DFT results

Within HSE06, ZrCrN2 in P4/mmm is found to have a net moment of 0.75 μB/atom.

Within r2SCAN, Ba2MnSn2O7 in P-421m is found to have a net moment of 0.00 μB/atom.

Within PBE, Zr2FeSe2S2 in Cm (+1% biaxial strain in the (001) plane, other dimensions held) is found to have a net moment of 0.29 μB/atom.

Within LDA, CdCl2-type nickel chloride in R-3m (+2% (0001) biaxial strain, out-of-plane dimension fixed) is found to have a net moment of 0.67 μB/atom.

ReFeAs in P-62m (P = 10 GPa) was studied in PBEsol, where its net moment equals 0.08 μB/atom.

Within PBEsol, Fe5Co3 in C2/m is found to have a net moment of 2.23 μB/atom.

Within PBE, LaMnFeGe2 in I-4m2 (+1.5% [110] uniaxial strain) (remark: doubtful) is found to have a net moment of 0.44 μB/atom.

Within revPBE, SbVO4 in Cmmm (with the lattice vectors of SbNbO4) is found to have a net moment of 0.21 μB/atom.

triiron tetraselenide in C2/m was studied in PBEsol, where its net moment equals 0.43 μB/atom. In experiments on it, the saturation moment per atom is 0.0986 μB (ordered NiAs type).

Within PBEsol, NiFe in C2/m is found to have a net moment of 1.64 μB/atom. Experimentally, NiFe (alloy, Fm-3m) has a saturation moment per atom of 1.64 μB (magnetic induction).

Within PBEsol, Sr2FeBiO6 in P4/mmm (with the lattice vectors of Sr2FeNbO6) is found to have a net moment of 0.33 μB/atom.

Within r2SCAN, Fe3MnPtNi in P4mm ((001) biaxial strain, ε = -0.75%) is found to have a net moment of 2.07 μB/atom.

ScCuMn3O8 in P6_3mc was studied in PBE+U, where its net moment equals 0.69 μB/atom.

Within r2SCAN, CsZnCoF6 in Imma is found to have a net moment of 0.00 μB/atom.

RbK2Mn2F7 in I4/mmm (+1.5% (001) biaxial strain, out-of-plane dimension fixed) was studied in PBE0 (remark: not the ground state), where its net moment equals 0.83 μB/atom.

vanadium monoselenide in Cmcm (P = 2 GPa) was studied in PBEsol, where its net moment equals 0.00 μB/atom.